Calculated properties

Formula & Symmetry & Case & Functional & Result & observed \\
\hline
BeCdSeTe & P3m1 & - & DFT (PBEsol) & volume 25.0 Å³/atom & - \\
FeH$_3$ & Pm$\bar{3}$m & - & r2SCAN meta-GGA & density of states within about 0.2 eV of the Fermi level 0.434 states/eV per atom; mean Fermi velocity 3.567 10⁵ m/s; spin polarisation near the Fermi level -79.25 %; shear modulus (Hill average) 146.3 GPa; Young's modulus (Hill average) 360.2 GPa; elastic constant C11 459.1 GPa & - \\
Cu3Co4Ni5 & Pmm2 & at 10 GPa & r2SCAN meta-GGA & density of states within about 0.4 eV of the Fermi level 0.910 states/eV per atom; spin polarisation near the Fermi level -68.23 %; largest spin moment on one atom 1.969 μB & - \\
YTaO$_4$ & P$\bar{4}$m2 & - & DFT (PBEsol) & energy of formation -3.17 eV/atom & YTaO4 (M' monoclinic, P2/c): formation enthalpy -2067 kJ/mol (powder, 298 K, oxide melt solution calorimetry with literature oxide enthalpies) \\